Calculated properties

trigonal BaCaZn₂Ga₂ (P-3m1, No. 164), neutral Ba-site vacancy, 24-atom supercell, elemental reference states by PET-OMAD-S (machine-learned potential) => formation energy 2.24 eV
monoclinic Ca₂MoO₅ (C2, No. 5), Na atom occupying a Ca lattice site, 1-in-8 replacement by r2SCAN+D3(BJ) => theoretical gap between filled and empty levels 1.200 eV
trigonal Rb₂NaMnH₆ (P-3m1, No. 164), neutral Mn-site vacancy, 60-atom supercell, elemental reference states by r²SCAN => formation energy 1.69 eV
orthorhombic In₃GaAs₄ (Amm2, No. 38) by LDA => formation energy -0.15 eV per atom
hexagonal Sr₃Ca₃As₄P₂ (P-62m, No. 189) by HSE06 => lattice constant a 7.994 Å, lattice constant c 6.040 Å
orthorhombic TaNbRu₄Rh₂ (Pmm2, No. 25) by r²SCAN => lattice constant a 3.875 Å, lattice constant b 3.881 Å, lattice constant c 7.702 Å
Zr3AuN (Pm-3m) by MS-PBEl => volume 17.6 Å³ per atom
TaW2MoS8 (Cm), neutral S vacancy (site 4 of 8), 24-atom cell, from the pure elements by HSE06+D3(BJ) (remark: doubtful: it includes the strain energy of another functional's geometry) => formation energy 3.86 eV
Cd2Zn3STe4 (R3m), (11-20) surface, 8.6 Å film by r²SCAN => electron affinity 3.60 eV
monoclinic TlHfS₂F (P2₁/m, No. 11) by GGA-PBEsol => shear modulus (Hill average) 13.64 GPa, Young's modulus (Hill average) 35.77 GPa, Poisson's ratio (Hill average) 0.311, longitudinal speed of sound in a polycrystal 2.720 km/s, transverse speed of sound in a polycrystal 1.425 km/s
monoclinic Hf₂S₃Se (Pm, No. 6), two-dimensional structure, number of layers: 2 by r2SCAN+D3(BJ) => hole mass (harmonic mean over directions) 0.250 m_e
FeTa2S6 (C2/m) by rVV10 => density of states within about 0.4 eV of the Fermi level 0.360 states/eV per atom, spin polarisation near the Fermi level -59.32 %, largest spin moment on one atom 2.146 μB
triclinic RbGaF₃ (P-1, No. 2) by r²SCAN => formation energy -2.80 eV per atom
AuSnBi (F-43m), (110) surface, 12.1 Å film by vdW-DF-C09 => work function 4.19 eV
tetragonal Cu₃Sn (I4/mmm, No. 139), Li atom occupying a Cu lattice site (site 2 of 2), 1-in-24 replacement by GAM (remark: doubtful: it includes the strain energy of another functional's geometry) => substitution energy 0.20 eV
cubic HfAgCuIn (F-43m, No. 216), (110)-oriented surface, 11.5 Å thick by PET-OMAD-S (machine-learned potential) => surface energy 1.25 J/m²
triclinic Cs₄KRb₃Cd₈Sb₄As₄ (P1, No. 1) by MACE-MPA-0 (machine-learned potential) => volume 34.9 Å³ per atom
Co2SnGe (P21/c) by HSE06 => theoretical band gap 0.00 eV
rhombohedral Ca₃Pd₂ (R-3, No. 148), Hf atom occupying a Ca lattice site (14-fold site), 1-in-18 replacement by GGA-PBEsol => density of states within about 0.4 eV of the Fermi level 0.450 states/eV per atom
hexagonal WRh₃ (P6₃/mmc, No. 194) by r²SCAN => density of states within about 0.4 eV of the Fermi level 0.683 states/eV per atom
Pd5GaP (P4/mmm), Zn substituting for Ga, 1 in 4 by GGA-PBEsol => density of states within about 0.4 eV of the Fermi level 0.224 states/eV per atom
PtNiO₂, (11-20)-oriented slab, film thickness ~7 Å, plane indexed on the ordered lattice, Cr replacing the outermost Ni atoms by HSE06 => density of states within about 0.2 eV of the Fermi level 0.191 states/eV per atom, spin polarisation near the Fermi level 79.40 %
Ti5S4 (I4/m), Cl substituting for S, 1 in 12 by r²SCAN => density of states within about 0.4 eV of the Fermi level 0.689 states/eV per atom
HgTe (P3221) by r²SCAN => theoretical widest gap near the Fermi level 0.962 eV, theoretical gap between filled and empty levels 0.962 eV; vs expt.: HgTe (F-43m): band gap 0.0 eV (300 K)
monoclinic ScSeS (C2/m, No. 12), (001)-oriented surface, 15.1 Å thick by HSE06 => theoretical smallest direct gap 2.046 eV
tetragonal HfMoSi₄ (P4/mmm, No. 123) by r²SCAN => density of states within about 0.2 eV of the Fermi level 0.250 states/eV per atom
monoclinic PdAu₂Sn₂ (C2/c, No. 15), (001)-oriented surface, 9.8 Å thick by rev-vdW-DF2 => work function 4.71 eV
tetragonal Y₄Rh₃Pd (P4/mmm, No. 123), Pt atom occupying a Rh lattice site (site 3 of 3), 1-in-12 replacement by BEEF-vdW => substitution energy -0.63 eV
monoclinic Sb₅Se₅S₂ (C2/m, No. 12), (100)-oriented surface, 13.1 Å thick by BEEF-vdW (remark: doubtful: it includes the strain energy of another functional's geometry) => surface energy 0.14 J/m²
sillimanite (Al₂SiO₅), S atom occupying an O lattice site (next to 1 Si), 1-in-20 replacement by HSE06 => theoretical widest gap near the Fermi level 5.781 eV, theoretical gap between filled and empty levels 5.781 eV; vs expt.: undoped Al2SiO5 (Pnma): band gap 9.1 eV (single crystal, XPS valence edge plus core-level electron energy loss onset)
Ti10Ga3As3 (P-62m), Nb substituting for Ti (next to 2 As, 3 Ga and 10 Ti), 1 in 20 by r²SCAN => substitution energy 0.40 eV
RbLiBr2 (P4/nmm), (001) surface, 9.6 Å film by GGA-PBEsol => ionization energy 5.80 eV